DFT results

As measured, unstrained MgGeO3 (Pbca) has an optical gap of 5.68 eV (polycrystal, 295 K, diffuse reflectance). Calculations on post-perovskite MgGeO3 in Cmcm (+0.5% biaxial strain in the (001) plane) with MN15 yield a calculated band-gap energy of 7.01 eV.
As measured, unstrained Cu2GeSe3 (Imm2) has a band gap of 0.8 eV (thermal gap). Calculations on Cu2GeSe3 in Cmc21 (-1% biaxial strain in the (010) plane) with r²SCAN yield a calculated band-gap energy of 0.18 eV.
Calculations on LiNGeO in R-3 with GW (G₀W₀@PBEsol) yield a calculated band-gap energy of 2.41 eV.
With HSE, we obtain for CuFeSr$_2$O$_4$ in C2/m, No. 12 (at 4.5 GPa) a calculated band-gap energy of 2.40 eV.
Calculations on Zn$_2$Hg$_2$CdS$_5$ in R3m, No. 160 (at 4 GPa) with HSE yield a calculated band-gap energy of 1.35 eV.
With r²SCAN, we obtain for Ag$_4$LaBa$_3$ in R$\bar{3}$m, No. 166 a calculated band-gap energy of 0.00 eV.
Experiment gives unstrained Nb4N3 (tetragonal, I4/mmm) a band gap of 0 eV (a metal, no gap). With GGA-PBEsol, we obtain for gamma-Nb4N3 in I4/mmm (+2.25% shear strain between [001] and [100]) a calculated band-gap energy of 0.00 eV.
With r²SCAN, we obtain for InPd$_2$Sr in Pmma, No. 51 (biaxially strained by -1% in the (001) plane) a calculated band-gap energy of 0.00 eV.
With HSE, we obtain for Co$_2$RuSi$_4$ in R$\bar{3}$m, No. 166 a calculated band-gap energy of 0.00 eV.
Calculations on Hf4PtSe6Te4 in P3m1 with rev-vdW-DF2 yield a calculated band-gap energy of 0.00 eV.
Calculations on VS$_2$H in R3m, No. 160 with HSE12s+SOC yield a calculated band-gap energy of 1.44 eV.
With HSE, we obtain for Sr$_2$AlTaO$_6$ (strontium aluminum tantalate) in P4/mmm, No. 123 (input structure: variant 2 in space group P4/mmm) a calculated band-gap energy of 2.48 eV.
Calculations on Cu$_2$Au$_3$ in R$\bar{3}$m, No. 166 (at the lattice parameters of Pt$_3$Cu$_2$) with r²SCAN yield a calculated band-gap energy of 0.00 eV.
Experiment gives unstrained MgSe (zinc blende, F-43m) a band gap of 4.05 eV (300 K). Calculations on zinc-blende MgSe in F-43m (+3.38% shear strain between [001] and [110]) with mBEEF yield a calculated band-gap energy of 3.68 eV.
Calculations on C$_6$H$_8$N$_{10}$O$_{10}$ in P$\bar{1}$, No. 2 (biaxially strained by +1% in the (001) plane) with rVV10 yield a calculated band-gap energy of 2.21 eV.
With BEEF-vdW, we obtain for orthorhombic Hf2SSeTe2 in Pmm2 (P = 1 GPa) a calculated band-gap energy of 0.00 eV.
Calculations on a sheet of PbFI (+2% uniaxial strain in its plane, at right angles to a shortest lattice vector) with N12-SX yield a calculated band-gap energy of 3.19 eV.
With HSE, we obtain for SnCu$_5$Mg in P4/mmm, No. 123 (at the lattice parameters of MgPt$_5$Sn) a calculated band-gap energy of 0.00 eV.
With GGA-PBEsol, we obtain for HfCa$_2$Se$_4$ in I4/mmm, No. 139 a calculated band-gap energy of 0.00 eV.
With r2SCAN0, we obtain for CsRuO3 in P21/c (remark: not the ground state; doubtful) a calculated band-gap energy of 3.26 eV.
Calculations on TaTi in Pmmn, No. 59 (at the lattice parameters of TiMo) with MS1 yield a calculated band-gap energy of 0.00 eV.
With GGA-PBEsol, we obtain for PbN3Cl in P21/m a calculated band-gap energy of 2.77 eV.
With r²SCAN, we obtain for MnZnY$_2$O$_6$ in C2/m, No. 12 (FM spin arrangement) a calculated band-gap energy of 2.39 eV.
With r²SCAN, we obtain for Zn$_2$Cd$_3$Se$_3$Te$_2$ in R3m, No. 160 (at 4 GPa) a calculated band-gap energy of 0.00 eV.